crystal & symmetry & case & theory & remark & result & experiment \\
\hline
Rh$_7$In & Fm-3m & - & PET-OMat-S (machine-learned potential) & - & softest optical mode frequency at q = 0 (negative if unstable) 93.57 cm⁻¹ & - \\
rocksalt indium nitride & - & -2.4% (001) biaxial strain & DFT (LDA) & without LO-TO splitting & highest Γ-point phonon frequency 371 cm⁻¹ & InN (F-43m): highest zone-centre phonon 457 cm⁻¹ (film, Raman scattering) \\
Cu3AuS2 & R32 & - & DFT-r2SCAN & - & CBM effective mass 0.60 m₀ & - \\
NiWSe$_4$ & P2/c & +1.5% uniaxial deformation along [100], cell otherwise fixed & DFT (LDA) & - & computed bandgap 0.0 eV & - \\
Sn3Br2I4 & P-3m1 & at 2 GPa & GW (G₀W₀@r²SCAN) & - & computed minimum direct band gap 2.394 eV & - \\
TiMn$_2$Se$_6$ & P-3m1 & - & rev-vdW-DF2 & - & V/N 20 A^3/atom & - \\
GeAsSe & Pnna & +4.5% uniaxial strain along [100], other dimensions held & r²SCAN+D3(BJ) & - & computed bandgap 1.6 eV & - \\
AgCu$_3$Al$_3$ & I4mm & - & DFT-PBEsol & doubtful: the k-mesh, or the interpolation on it, may be too coarse & cell length a 3.181 angstrom; c 18.88 angstrom & - \\